Li3NbO4 in C2/m, no. 12; DFT (PBEsol); average volume per atom 9.2 Å³/atom; vs experimental value: volume 9.39 Å³/atom (20 K, diffraction)
Ni2AuIn2 in P3m1, no. 156; r2SCAN-L; calculated VBM–CBM gap 0.00 eV
Co3Pt4Cu5 in P3m1, no. 156; r2SCAN meta-GGA; magnetic moment per atom 0.51 μ_B/atom
C18H10Br2N2 in P21/c, no. 14; rVV10; ΔEf -0.09 eV atom⁻¹
C2H7N3S2 in P-1, no. 2, at 1 GPa; PBEsol+D3 (remark: doubtful); hole eff. mass (directional harmonic avg.) 4.103 mₑ
Ag2CuSiSe4 in I-42m, no. 121; DFT (PBEsol); lowest Γ-point phonon frequency excluding acoustic modes (imaginary reported as negative) 31.64 cm^-1
Mo2Ir3Co3 in Pm, no. 6; PET-OMat-S (machine-learned potential); lowest Γ-point phonon frequency excluding acoustic modes (imaginary reported as negative) 91.31 cm^-1
In3GaSb4Se4Te8 in Pm, no. 6; DFT-LDA (remark: doubtful: it includes the strain energy of another functional's geometry); ΔEf -0.20 eV atom⁻¹
Mg2Ir4InGe3 in P-4m2, no. 115; DFT (PBEsol); average volume per atom 17.5 Å³/atom
W3ZrS7Se, sheet; r2SCAN meta-GGA; mean nearest-neighbour (NN) spacing 2.433 Å; thickness t measured between outermost atomic centres 3.348 Å; a-axis lattice constant 3.282 Å; b lattice parameter 11.49 Å; ⟨dNN⟩ (Zr site, 6-fold coordination) 2.589 Å
Rb5LiSbAs in R3m, no. 160; LAK; electron effective mass 0.18 mₑ
BaZrHf2O7 in C2, no. 5; DFT (PBEsol); K0 153 GPa